Simulation summary

## Ca3Al3Sn2NbO14 (space group P321, trigonal)
HSE06 results
lattice parameter a: 8.209 angstrom
lattice constant c: 5.046 angstrom
ρ_calc: 4.260 g/cc
mean nearest-neighbor separation: 1.899 angstrom

## InCuAl2O4 (space group P-6m2, hexagonal), ε_[11-20] = -1.5%, uniaxial
PBEsol results
lattice parameter a: 2.878 angstrom
lattice constant c: 12.09 angstrom
ρ_calc: 5.726 g/cc
mean nearest-neighbor separation: 1.932 angstrom
shortest Al–neighbor distance in the first coordination shell: 1.907 angstrom
first-shell Al bond distance (max.): 1.933 angstrom

## Li3NbS2Se2 (space group Cmm2, orthorhombic), -0.8% equibiaxial strain in (100)
HSE06 results
lattice parameter a: 8.546 angstrom
lattice parameter b: 8.919 angstrom
lattice constant c: 6.131 angstrom
ρ_calc: 2.386 g/cc
mean nearest-neighbor separation: 2.385 angstrom
shortest Nb–neighbor distance in the first coordination shell: 2.258 angstrom

## ScHfAl4 (space group F-43m, cubic)
r²SCAN results
lattice parameter a: 7.480 angstrom
ρ_calc: 5.260 g/cc
mean nearest-neighbor separation: 2.794 angstrom

## SnSi3O6 (space group R3, rhombohedral), R3-type order, 46% pairs of dissimilar atoms
r2SCAN+rVV10 results
lattice parameter a: 4.832 angstrom
lattice constant c: 18.88 angstrom
ρ_calc: 3.901 g/cc
mean nearest-neighbor separation: 1.840 angstrom

## Zr3Pt2NiGe3 (space group P3m1, trigonal), -0.5% equibiaxial strain in (11-20)
HSE06 results
lattice parameter a: 4.273 angstrom
lattice constant c: 10.44 angstrom
ρ_calc: 9.424 g/cc
mean nearest-neighbor separation: 2.573 angstrom
shortest Pt–neighbor distance in the first coordination shell: 2.621 angstrom
first-shell Pt bond distance (max.): 2.672 angstrom

## Ag7Cu (space group Fmmm, orthorhombic)
PBEsol results
lattice parameter a: 5.669 angstrom
lattice parameter b: 8.036 angstrom
lattice constant c: 11.27 angstrom
ρ_calc: 10.59 g/cc
mean nearest-neighbor separation: 2.771 angstrom

## C8H26Al2N4 (space group P-1, triclinic)
HSE06+D3 results
lattice parameter a: 6.078 angstrom
lattice parameter b: 6.838 angstrom
lattice constant c: 8.565 angstrom
ρ_calc: 1.162 g/cc
mean nearest-neighbor separation: 1.179 angstrom
shortest H–neighbor distance in the first coordination shell: 1.090 angstrom

## Ga2GeO5 (space group Pnnm, orthorhombic), at 20 gigapascals
r²SCAN results
lattice parameter a: 7.632 angstrom
lattice parameter b: 8.019 angstrom
lattice constant c: 5.743 angstrom
ρ_calc: 5.520 g/cc
mean nearest-neighbor separation: 1.769 angstrom
shortest Ga–neighbor distance in the first coordination shell: 1.831 angstrom
observed: Ga2GeO5 (Pnnm) at ambient pressure: density = 4.98 g/cm³

## SiC (space group P3m1, trigonal)
HSE06 results
lattice parameter a: 3.071 angstrom
lattice constant c: 12.56 angstrom
ρ_calc: 3.244 g/cc
mean nearest-neighbor separation: 1.881 angstrom
shortest C–neighbor distance in the first coordination shell: 1.880 angstrom
first-shell C bond distance (max.): 1.889 angstrom
observed: SiC (moissanite (hexagonal), P63mc): density = 3.2 g/cm³

## Cd3Zn4SSe6 (space group Cm, monoclinic)
HSE06 results
lattice parameter a: 13.74 angstrom
lattice parameter b: 4.113 angstrom
lattice constant c: 12.43 angstrom
ρ_calc: 5.247 g/cc
mean nearest-neighbor separation: 2.485 angstrom
β angle of the conventional unit cell: 95.73 °

## Pt4Ag3Sn (space group I4/mmm, tetragonal), +1.2% equibiaxial strain in (110)
r²SCAN results
lattice parameter a: 4.139 angstrom
lattice constant c: 15.60 angstrom
ρ_calc: 15.20 g/cc
mean nearest-neighbor separation: 2.825 angstrom
shortest Ag–neighbor distance in the first coordination shell: 2.811 angstrom
first-shell Ag bond distance (max.): 2.962 angstrom

## AgBC4N4 (space group P-43m, cubic)
PBEsol results
lattice parameter a: 5.685 angstrom
ρ_calc: 2.013 g/cc
mean nearest-neighbor separation: 1.306 angstrom
observed: a = 5.732 Å (single crystal, single-crystal X-ray diffraction), density = 1.964 g/cm³ (cubic, X-ray density)

## NaLiTa2O6 (space group R3, rhombohedral), R3-type order, 46% pairs of dissimilar atoms
HSE06 results
lattice parameter a: 5.284 angstrom
lattice constant c: 15.05 angstrom
ρ_calc: 6.679 g/cc
mean nearest-neighbor separation: 1.980 angstrom

## Si3GeC6 (space group Cm), +2.4% uniaxial strain along [100]
r²SCAN results
lattice parameter a: 10.40 angstrom
lattice parameter b: 3.012 angstrom
lattice constant c: 7.438 angstrom
ρ_calc: 3.777 g/cc
mean nearest-neighbor separation: 1.733 angstrom
shortest Si–neighbor distance in the first coordination shell: 1.877 angstrom

## Sc3RuIr2Al3 (space group P-62m, hexagonal), ε_[0001] = -3.6%, uniaxial
r²SCAN results
lattice parameter a: 7.410 angstrom
lattice constant c: 3.116 angstrom
ρ_calc: 7.859 g/cc
mean nearest-neighbor separation: 2.665 angstrom
shortest Sc–neighbor distance in the first coordination shell: 2.772 angstrom
first-shell Sc bond distance (max.): 3.116 angstrom

## C4H8N12O6 (space group P21/c, monoclinic)
rVV10 results
lattice parameter a: 7.299 angstrom
lattice parameter b: 8.836 angstrom
lattice constant c: 10.14 angstrom
ρ_calc: 1.836 g/cc
mean nearest-neighbor separation: 1.178 angstrom
β angle of the conventional unit cell: 117.7 °

## POF (space group P21), +3.6% uniaxial strain along [001]
HSE06+D3 results
lattice parameter a: 4.738 angstrom
lattice parameter b: 4.397 angstrom
lattice constant c: 5.186 angstrom
ρ_calc: 2.138 g/cc
mean nearest-neighbor separation: 1.594 angstrom
shortest O–neighbor distance in the first coordination shell: 1.606 angstrom

## BiVF6 (space group R-3, rhombohedral)
r²SCAN results
lattice parameter a: 5.296 angstrom
ρ_calc: 5.197 g/cc
mean nearest-neighbor separation: 1.985 angstrom

## MnAl (space group Pm-3m, cubic)
PBEsol results
lattice parameter a: 2.915 angstrom
ρ_calc: 5.495 g/cc
mean nearest-neighbor separation: 2.524 angstrom
shortest Al–neighbor distance in the first coordination shell: 2.524 angstrom
first-shell Al bond distance (max.): 2.524 angstrom
observed: a = 2.98 Å (CsCl type); MnAl (τ (L1_0), P4/mmm): density = 5.2 g/cm³

## HP3-SiS2
HSE06 results
lattice parameter a: 5.593 angstrom
lattice constant c: 8.669 angstrom
ρ_calc: 2.258 g/cc
mean nearest-neighbor separation: 2.136 angstrom
shortest S–neighbor distance in the first coordination shell: 2.136 angstrom
first-shell S bond distance (max.): 2.136 angstrom
observed: a = 5.42, c = 8.718 Å (X-ray diffraction); SiS2 (Ibam): density = 2020 kg/m³, or 2.02 g/cm³ (298 K)

## SrNi2P2 (space group I4/mmm, tetragonal), +2.4% equibiaxial strain in (110)
r²SCAN results
lattice parameter a: 3.893 angstrom
lattice constant c: 11.40 angstrom
ρ_calc: 5.139 g/cc
mean nearest-neighbor separation: 2.430 angstrom
shortest P–neighbor distance in the first coordination shell: 2.235 angstrom
first-shell P bond distance (max.): 2.235 angstrom

## Sr2CuO2Cl2 (space group I4/mmm, tetragonal)
r2SCAN+rVV10 results
lattice parameter a: 3.951 angstrom
lattice constant c: 15.60 angstrom
ρ_calc: 4.661 g/cc
mean nearest-neighbor separation: 2.408 angstrom
observed: a = 3.975, c = 15.618 Å (diffraction)

## CdZnSSe (space group R3m)
r²SCAN results
lattice parameter a: 4.061 angstrom
lattice constant c: 40.35 angstrom
ρ_calc: 4.994 g/cc
mean nearest-neighbor separation: 2.438 angstrom
shortest S–neighbor distance in the first coordination shell: 2.322 angstrom
first-shell S bond distance (max.): 2.524 angstrom

## LiO2 (space group Pa-3), at 5 GPa
r²SCAN results
lattice parameter a: 4.658 angstrom
ρ_calc: 2.559 g/cc
mean nearest-neighbor separation: 1.565 angstrom
shortest O–neighbor distance in the first coordination shell: 1.338 angstrom
first-shell O bond distance (max.): 1.338 angstrom
relative change in volume ΔV/V_0: -6.912 %

## Ta2Co (space group I4/mcm, tetragonal), -2% equibiaxial strain in (110)
r²SCAN results
lattice parameter a: 6.094 angstrom
lattice constant c: 4.868 angstrom
ρ_calc: 15.47 g/cc
mean nearest-neighbor separation: 2.539 angstrom
shortest Co–neighbor distance in the first coordination shell: 2.434 angstrom
first-shell Co bond distance (max.): 2.622 angstrom
observed: unstrained Ta2Co (I4/mcm): a = 6.116, c = 4.969 Å (diffraction)

## Hf2NbSe3Te3 (space group P3m1)
r2SCAN+rVV10 results
lattice parameter a: 3.756 angstrom
lattice constant c: 19.65 angstrom
ρ_calc: 7.398 g/cc
mean nearest-neighbor separation: 2.739 angstrom
shortest Se–neighbor distance in the first coordination shell: 2.635 angstrom
first-shell Se bond distance (max.): 2.669 angstrom

## Sn3Te4 (space group R-3m, rhombohedral), -0.75% equibiaxial strain in (0001)
r2SCAN+rVV10 results
lattice parameter a: 4.166 angstrom
lattice constant c: 45.63 angstrom
ρ_calc: 6.295 g/cc
mean nearest-neighbor separation: 2.930 angstrom
shortest Te–neighbor distance in the first coordination shell: 2.903 angstrom
first-shell Te bond distance (max.): 2.965 angstrom

## ScBiO4 (space group Cmmm, orthorhombic), -0.5% equibiaxial strain in (010)
HSE06 results
lattice parameter a: 6.687 angstrom
lattice parameter b: 7.003 angstrom
lattice constant c: 3.255 angstrom
ρ_calc: 6.928 g/cc
mean nearest-neighbor separation: 2.072 angstrom
shortest O–neighbor distance in the first coordination shell: 2.037 angstrom

## InGa4N5 (space group Cm, monoclinic)
r²SCAN results
lattice parameter a: 10.79 angstrom
lattice parameter b: 3.247 angstrom
lattice constant c: 7.985 angstrom
ρ_calc: 6.318 g/cc
mean nearest-neighbor separation: 1.966 angstrom
β angle of the conventional unit cell: 119.4 °

## TaNi4Al5 (space group P4/mmm, tetragonal), +0.5% equibiaxial strain in (001)
r²SCAN results
lattice parameter a: 2.879 angstrom
lattice constant c: 15.32 angstrom
ρ_calc: 7.201 g/cc
mean nearest-neighbor separation: 2.512 angstrom
shortest Ni–neighbor distance in the first coordination shell: 2.467 angstrom
first-shell Ni bond distance (max.): 2.484 angstrom

## Si2CGe (space group Cm, monoclinic), -1.5% equibiaxial strain in (001)
r²SCAN results
lattice parameter a: 12.77 angstrom
lattice parameter b: 3.401 angstrom
lattice constant c: 8.519 angstrom
ρ_calc: 3.946 g/cc
mean nearest-neighbor separation: 2.049 angstrom
shortest Si–neighbor distance in the first coordination shell: 1.873 angstrom